First-principles data

compound & symmetry & case & method & remark & result & expt. \\
\hline
WMo$_{2}$S$_{6}$ & P3m1 & +1% strain applied along the [11$\bar{2}$0] axis & PBE+D3(BJ) & - & unit-cell edge length a 3.156 angstrom; c-axis lattice parameter 17.97 angstrom; theoretical density 6.047 g/cc; avg. NN distance r$_{NN}$ 2.399 angstrom; shortest W nearest-neighbour distance 2.404 angstrom; first-shell W bond distance (max.) 2.412 angstrom & - \\
ZrSn$_{3}$S$_{8}$ & R$\bar{3}$m & +1.5% equibiaxial strain in (0001) & GGA-PBEsol & doubtful & hole conductivity effective mass (directional harmonic mean) 1.021 m_0 & - \\
TaW2ReSe8 & Pmm2 & -0.8% uniaxial strain along [001] & PBE+D3(BJ) & - & volume 19.7 Å³/atom & - \\
CdI2-type tin(IV) selenide & - & - & PBE+D3(BJ) & - & unit-cell edge length a 3.840 angstrom; c-axis lattice parameter 6.008 angstrom; theoretical density 5.988 g/cc; avg. NN distance r$_{NN}$ 2.730 angstrom & a = 3.81, c = 6.14 Å (single crystal), density 6.01 g/cm³ (trigonal) \\
TaNbO$_{4}$ & Cmmm & pressure: 8 GPa & LDA & - & electronic density of states near the Fermi level (within about 0.2 eV) 0.460 states/eV per atom & - \\
simple cubic elemental bismuth & - & - & LDA (VWN) & - & electronic density of states near the Fermi level (within about 0.2 eV) 0.551 states/eV per atom; Fermi-surface average of v$_{F}$ 16.92 10⁵ m/s & - \\
KMgScN$_{2}$ & P$\bar{4}$m2 & pressure: 3 GPa & GGA-PBE & - & hole conductivity effective mass (directional harmonic mean) 1.696 m_0 & - \\
AgScOSe & Pmm2 & pressure: 2 GPa & PBE+D3(BJ) & - & volume 23.7 Å³/atom & - \\
In$_{2}$GaAlO$_{6}$ & R3 & -1% strain applied along the [0001] axis & HSE06@PBE & - & calculated E$_{g}$^dir 3.863 eV & - \\
W$_{3}$MoO$_{12}$ & R$\bar{3}$ & - & HSE06@PBE & - & calculated energy band gap 1.98 eV & - \\
Fe$_{2}$CoNi & P2/m & - & GGA-PBE & - & total magnetic moment per atom 1.84 μB per atom & - \\
Ba$_{2}$Zr$_{2}$Ti$_{3}$O$_{12}$ & R$\bar{3}$ & +1.5% strain applied along the [11$\bar{2}$0] axis & GGA-PBEsol & - & volume 12.6 Å³/atom & - \\
Li$_{2}$AuBi & F$\bar{4}$3m & - & GGA-PBEsol & - & volume 18.7 Å³/atom & volume 18.38 Å³/atom (diffraction) \\
ZrSiO$_{4}$ (zirconium orthosilicate) & P$\bar{6}$m2 & lattice parameters set to GeSiO$_{4}$ values & r²SCAN & - & m$_{e}$* 0.68 m_0 & - \\
rock-salt magnesia & - & +3% equibiaxial strain in (111) & GGA-PBE & - & volume 10.1 Å³/atom & unstrained MgO (Fm-3m): volume 9.35 Å³/atom (300 K, diffraction) \\
Ga$_{8}$PAs$_{7}$ & Cm & - & SCAN & - & m$_{e}$* 0.03 m_0 & - \\
CdCoSe$_{2}$ & R3m & - & LDA & - & total magnetic moment per atom 0.43 μB per atom & - \\
YInN2 & P-3m1 & at 8 GPa & GGA-PBEsol & - & dilatation ΔV/V -4.148 % & - \\
SnSiO4 & F-43m & at 1.5 GPa & GGA-PBEsol & - & volume 22.1 Å³/atom & - \\
Pb$_{4}$SSe$_{3}$ & Pmm2 & - & vdW-DF-cx & doubtful & m$_{e}$* 0.14 m_0 & - \\
In$_{2}$AlAs$_{2}$Sb & P3m1 & pressure: 1 GPa & GGA-PBEsol & without LO-TO splitting & highest optical phonon frequency at Γ 309 1/cm & - \\
Cd$_{4}$SeTe$_{3}$ & Pmm2 & -4.5% equibiaxial strain in (100) & r²SCAN & - & hole conductivity effective mass (directional harmonic mean) 0.234 m_0; average in-plane stress (tensile positive) -2.954 GPa & - \\
KCuInS$_{3}$ & Imm2 & - & PBE+D3(BJ) & doubtful: it includes the strain energy of another functional's geometry & formation energy per atom -0.47 eV atom⁻¹ & - \\
Cd3Be3S5Se & P3m1 & - & r²SCAN & - & m$_{e}$* 0.27 m_0 & - \\